First-principles data

14H-carborundum; PET-OMat-S (machine-learned potential); volume 10.5 Å³ per atom [measured: volume 10.35 Å³/atom (diffraction)]
trigonal AlNi2 (space group No. 164), +2% equibiaxial strain in (11-20); DFT-LDA; volume 11.1 Å³ per atom
SrRh3Co3As4 (space group P-6m2); DFT (PBE); volume 15.2 Å³ per atom
tetragonal InLaNb2O7 (space group No. 119); DFT (PBEsol); volume 15.8 Å³ per atom
tetragonal Al2Ru (space group No. 139); DFT (PBEsol); volume 13.7 Å³ per atom
orthorhombic As2GaIn3P2 (space group No. 25); DFT-LDA; volume 24.8 Å³ per atom
orthorhombic GeO4Si (space group No. 65); SevenNet-l3i5 (machine-learned potential); volume 8.8 Å³ per atom
Sr2RuNbO6 (space group P4/mmm), -2% uniaxial strain along [110]; MACE-MPA-0 (machine-learned potential); volume 13.2 Å³ per atom
hexagonal AlC4SiTi6 (space group No. 187), [11-20] axis strained uniaxially by -2%; DFT (PBE); volume 12.3 Å³ per atom
monoclinic Ge8Mo3Ti (space group No. 6), [100] axis strained uniaxially by -3%; PET-OMAD-S (machine-learned potential); volume 15.4 Å³ per atom
cubic NbW7 (space group No. 229); GFN1-xTB (tight binding); volume 16.7 Å³ per atom
orthorhombic FeNa2O3 (space group No. 36), +1% equibiaxial strain in (001); SevenNet-0 (machine-learned potential); volume 14.7 Å³ per atom
cubic Cu3Si (space group No. 221); DFT (PBE); volume 12.2 Å³ per atom
triclinic Br5Cl3HfTi (space group No. 1), -3% equibiaxial strain in (001); PBE+D3(BJ); volume 28.1 Å³ per atom
cubic CaMoO3, under 2 GPa pressure; r2SCAN meta-GGA; volume 12.0 Å³ per atom [measured: CaMoO3 (Pnma) at ambient pressure: volume 11.84 Å³/atom (diffraction)]
SnF2 (space group Fm-3m); DFT (PBE); volume 17.0 Å³ per atom [measured: SnF2 (P212121): volume 18.11 Å³/atom (diffraction)]